{"formula": "sulvanite Cu3NbTe4", "sg": "No. 215", "case": "temperature: 300", "xc": "GGA-PBEsol", "lattice thermal conductivity along c at 300 K by the Boltzmann equation in PBEsol [W/(m K)]": 5.53}
{"formula": "InAlO3 (indium aluminum oxide)", "sg": "No. 194", "case": "temperature: 300, grain: 20", "xc": "GGA-PBEsol", "lattice thermal conductivity along c at 300 K by the Boltzmann equation in PBEsol [W/(m K)]": 24.93}
{"formula": "CdAl4Sb4S", "sg": "No. 160", "case": "temperature: 300", "xc": "GGA-PBEsol", "lattice thermal conductivity along c at 300 K by the Boltzmann equation in PBEsol [W/(m K)]": 8.31}
{"formula": "zinc rhodium oxide spinel", "case": "temperature: 300", "xc": "GGA-PBEsol", "lattice thermal conductivity along c at 300 K by the Boltzmann equation in PBEsol [W/(m K)]": 45.29}
{"formula": "wurtzite cadmium(II) sulfide", "sg": "No. 186", "case": "temperature: 300", "xc": "GGA-PBEsol", "lattice thermal conductivity along c at 300 K by the Boltzmann equation in PBEsol [W/(m K)]": 13.43, "experiment": "thermal conductivity 0.2 W/(cm K), or 20 W/(m K) (wurtzite, along c)"}
{"formula": "CaGa4O7 (calcium gallium oxide)", "sg": "No. 15", "case": "temperature: 300", "xc": "GGA-PBEsol", "lattice thermal conductivity along c at 300 K by the Boltzmann equation in PBEsol [W/(m K)]": 7.31}
{"formula": "AgHg2AlS4 (silver mercury aluminum sulfide)", "sg": "No. 82", "case": "temperature: 300", "xc": "GGA-PBEsol", "lattice thermal conductivity along c at 300 K by the Boltzmann equation in PBEsol [W/(m K)]": 0.59}
{"formula": "SrGa4O7 (strontium gallium oxide)", "sg": "No. 15", "case": "temperature: 300", "xc": "GGA-PBEsol", "lattice thermal conductivity along c at 300 K by the Boltzmann equation in PBEsol [W/(m K)]": 4.91}
{"formula": "half-Heusler TiPdSn", "case": "temperature: 300", "xc": "GGA-PBEsol", "lattice thermal conductivity along c at 300 K by the Boltzmann equation in PBEsol [W/(m K)]": 15.87}
{"formula": "Ca2NCl", "sg": "R-3m", "case": "temperature: 300, grain: 20", "xc": "GGA-PBEsol", "lattice thermal conductivity along c at 300 K by the Boltzmann equation in PBEsol [W/(m K)]": 3.59}
{"formula": "columbite calcium metaniobate", "case": "temperature: 300", "xc": "GGA-PBEsol", "lattice thermal conductivity along c at 300 K by the Boltzmann equation in PBEsol [W/(m K)]": 5.04}
{"formula": "layered lithium niobite", "case": "temperature: 300", "xc": "GGA-PBEsol", "lattice thermal conductivity along c at 300 K by the Boltzmann equation in PBEsol [W/(m K)]": 5.08}
{"formula": "LuAuS2 (lutetium gold sulfide)", "sg": "No. 194", "case": "temperature: 300", "xc": "GGA-PBEsol", "lattice thermal conductivity along c at 300 K by the Boltzmann equation in PBEsol [W/(m K)]": 2.41}
{"formula": "zircon-type ZrSiO4", "case": "temperature: 300, grain: 20", "xc": "GGA-PBEsol", "lattice thermal conductivity along c at 300 K by the Boltzmann equation in PBEsol [W/(m K)]": 23.17, "experiment": "thermal conductivity 4.05 W/(m K) (zircon, single crystal, along c, 311 K, natural mineral, high vacuum apparatus)"}
{"formula": "full-Heusler Fe2TiSi", "case": "temperature: 300", "xc": "GGA-PBEsol", "lattice thermal conductivity along c at 300 K by the Boltzmann equation in PBEsol [W/(m K)]": 62.85}
{"formula": "lithium calcium germanate", "sg": "No. 121", "case": "temperature: 300, grain: 20", "xc": "GGA-PBEsol", "lattice thermal conductivity along c at 300 K by the Boltzmann equation in PBEsol [W/(m K)]": 4.82}
{"formula": "Cd2Zn2Te3Se", "sg": "C2", "case": "temperature: 300", "xc": "GGA-PBEsol", "lattice thermal conductivity along c at 300 K by the Boltzmann equation in PBEsol [W/(m K)]": 4.85}
{"formula": "BiTiO4", "sg": "P-1", "case": "temperature: 300", "xc": "GGA-PBEsol", "lattice thermal conductivity along c at 300 K by the Boltzmann equation in PBEsol [W/(m K)]": 2.64}
{"formula": "Na2ZnSiTe4", "sg": "No. 121", "case": "temperature: 300", "xc": "GGA-PBEsol", "lattice thermal conductivity along c at 300 K by the Boltzmann equation in PBEsol [W/(m K)]": 1.20}
{"formula": "germanium(IV) sulfide", "sg": "No. 43", "case": "temperature: 300", "xc": "GGA-PBEsol", "lattice thermal conductivity along c at 300 K by the Boltzmann equation in PBEsol [W/(m K)]": 0.40}
{"formula": "CuAlTe2", "sg": "I-42d", "case": "temperature: 300", "xc": "GGA-PBEsol", "lattice thermal conductivity along c at 300 K by the Boltzmann equation in PBEsol [W/(m K)]": 11.61, "experiment": "thermal conductivity 0.0325 W/(cm K) (chalcopyrite)"}
{"formula": "Sc3AlO6 (scandium aluminum oxide)", "sg": "No. 36", "case": "temperature: 300", "xc": "GGA-PBEsol", "lattice thermal conductivity along c at 300 K by the Boltzmann equation in PBEsol [W/(m K)]": 5.72}
{"formula": "wurtzite-derived Mg2PN3", "case": "temperature: 300, grain: 20", "xc": "GGA-PBEsol", "lattice thermal conductivity along c at 300 K by the Boltzmann equation in PBEsol [W/(m K)]": 29.59}
{"formula": "ordered Mg0.5Hg0.5Se", "sg": "No. 122", "case": "temperature: 300, grain: 20", "xc": "GGA-PBEsol", "lattice thermal conductivity along c at 300 K by the Boltzmann equation in PBEsol [W/(m K)]": 0.88}
{"formula": "ordered Mg0.5Hg0.5S", "sg": "No. 115", "case": "temperature: 300", "xc": "GGA-PBEsol", "lattice thermal conductivity along c at 300 K by the Boltzmann equation in PBEsol [W/(m K)]": 1.60}
{"formula": "BNGS", "sg": "No. 150", "case": "temperature: 300", "xc": "GGA-PBEsol", "lattice thermal conductivity along c at 300 K by the Boltzmann equation in PBEsol [W/(m K)]": 2.98}
{"formula": "ordered MgTe0.5Se0.5", "sg": "No. 160", "case": "temperature: 300", "xc": "GGA-PBEsol", "lattice thermal conductivity along c at 300 K by the Boltzmann equation in PBEsol [W/(m K)]": 7.32}
{"formula": "rocksalt strontia", "sg": "No. 225", "case": "temperature: 300", "xc": "GGA-PBEsol", "lattice thermal conductivity along c at 300 K by the Boltzmann equation in PBEsol [W/(m K)]": 11.51, "experiment": "thermal conductivity 10 W/(m K) (300 K)"}
{"formula": "hexagonal antiperovskite Ba3BiN", "case": "temperature: 300", "xc": "GGA-PBEsol", "lattice thermal conductivity along c at 300 K by the Boltzmann equation in PBEsol [W/(m K)]": 2.34}
{"formula": "calcium gallogermanate", "sg": "No. 5", "case": "temperature: 300", "xc": "GGA-PBEsol", "lattice thermal conductivity along c at 300 K by the Boltzmann equation in PBEsol [W/(m K)]": 1.40}
{"formula": "AgCuCdSiTe4", "sg": "No. 82", "case": "temperature: 300", "xc": "GGA-PBEsol", "lattice thermal conductivity along c at 300 K by the Boltzmann equation in PBEsol [W/(m K)]": 2.22}
{"formula": "AgCd2GaTe4", "sg": "I-42m", "case": "temperature: 300", "xc": "GGA-PBEsol", "lattice thermal conductivity along c at 300 K by the Boltzmann equation in PBEsol [W/(m K)]": 2.77}